Simulation summary

At the GFN1-xTB (tight binding) level, rutile O₂Ru (+1% (001) biaxial strain) shows a volume per atom of 10.7 A^3/atom. In the lab, unstrained O2Ru (P42/mnm) shows a volume of 10.45 Å³/atom (diffraction).

At the PET-OMAD-S+D3(BJ) (machine-learned potential) level, rhombohedral As₃GaIn₃P [R3m] (+1.5% strain applied along the [112̄0] axis) shows a volume per atom of 25.5 A^3/atom.